First-principles data

* Cd2SiTe4 (I-42m): HSE06 computed direct gap Eg,dir 2.380 eV
* Ge5Si (P3m1): r2SCAN0 (remark: doubtful: the run may have ended in a false, metastable or unconverged electronic or spin state) computed direct gap Eg,dir 1.891 eV
* RbCsTe (P4/nmm): evGW0@r2SCAN computed direct gap Eg,dir 3.274 eV
* MgZn3Se3Te (R3m): optB88-vdW computed direct gap Eg,dir 0.636 eV
* NaSe (sodium diselenide) (R3m): HSE06 computed direct gap Eg,dir 1.379 eV
* MgCd4SeTe4 (Imm2): AK13 computed direct gap Eg,dir 2.084 eV
* Li2HfN2 (P-3m1): PBEsol computed direct gap Eg,dir 2.658 eV
* Ba2SrPbSe4 (P2/m), +1.5% (001) biaxial strain: GW (G0W0@HSE06) computed direct gap Eg,dir 3.288 eV
* Na3VO4 (P-43m): LAK computed direct gap Eg,dir 4.419 eV
* c-boron arsenide, +2% uniaxial strain parallel to [001]: GW (G0W0@PBEsol) computed direct gap Eg,dir 3.965 eV; vs lab value: unstrained BAs (zinc blende, F-43m): smallest direct gap 4.12 eV (300 K, spectroscopic ellipsometry)
* Sr2Bi2O7 (Imma): HSE06 computed direct gap Eg,dir 1.926 eV
* rhombohedral BiAlO3 (R3c), +2.4% (11-20) biaxial strain: DD-RSH-CAM computed direct gap Eg,dir 5.197 eV
* Ca6ZrSe8 (Fm-3m): r2SCAN+D3(BJ)-ATM computed direct gap Eg,dir 2.044 eV
* Li3PSe4 (lithium tetraselenophosphate) (Pmn21), at a pressure of 1.5 GPa: r2SCAN+D3(BJ) computed direct gap Eg,dir 2.336 eV
* Pb2STe (R-3m): TASK computed direct gap Eg,dir 1.493 eV
* Rb2SiP2 (Ibam), using the K2SiP2 cell parameters: HLE17 computed direct gap Eg,dir 2.508 eV
* SrZn2O3 (Immm), -3% biaxial strain in the (001) plane: RS-DDH computed direct gap Eg,dir 4.134 eV
* Li6YLuAs4 (C2/m), +2% biaxial strain in the (100) plane: WC (remark: doubtful: the gap is so narrow that the bands may be crossed or inverted) computed direct gap Eg,dir 0.101 eV
* KMgCuS2 (P2/c), [001]–[010] shear strain: +4.5%: DD-RSH-CAM computed direct gap Eg,dir 4.887 eV
* S (sulfur) (Cmcm): r2SCAN+D3(BJ) computed direct gap Eg,dir 1.323 eV
* GaAl4P5 (I-4), +1.6% biaxial strain in the (001) plane: r2SCAN computed direct gap Eg,dir 2.577 eV
* ZnO (zinc oxide) (P63mc): HSE06 computed direct gap Eg,dir 2.447 eV; vs lab value: ZnO (wurtzite, P63mc): band gap 3.4 eV (300 K)
* SrGaAlS4 (P4/nbm): DD-r2SCANH computed direct gap Eg,dir 4.930 eV
* BaPbTi2O6 (Pmm2): HSE06 computed direct gap Eg,dir 3.606 eV